Mg5ZnO6 [P31m] by DFT-r2SCAN => hole mass (harmonic mean over directions) 1.327 m_e
strontium tin oxide [P6_3mc] by DFT-r2SCAN => volume 16.5 Å³/atom; vs experiment: SrSnO3 (Pnma): volume = 13.13 Å³/atom (diffraction)
Cu2Re2PAs [P4mm], in the Cu2Mn2PAs lattice by DFT (LDA) => density of states within about 0.2 eV of the Fermi level 0.890 states/eV per atom, largest spin moment on one atom 0.000 μB
ordered AlP0.5As0.5 [R3m] by LAK => volume 22.1 Å³/atom
niobium(IV) selenide [P-3m1], in the NbS2 lattice by rev-vdW-DF2 => bulk modulus 99 GPa; vs experiment: unstrained NbSe2 (P63/mmc): bulk modulus = 41 GPa
sodium sulfhydrate [R3m] by DFT (LDA) => volume 15.5 Å³/atom
GaAlInN3 [P3m1] by DFT-PBEsol => bulk modulus 219 GPa
r-boron nitride by GFN1-xTB (tight binding) (remark: without LO-TO splitting) => highest zone-center phonon frequency 1255 cm-1; vs experiment: highest zone-centre phonon = 1366 cm⁻¹ (rhombohedral, ABC stacking, powder, Raman spectroscopy)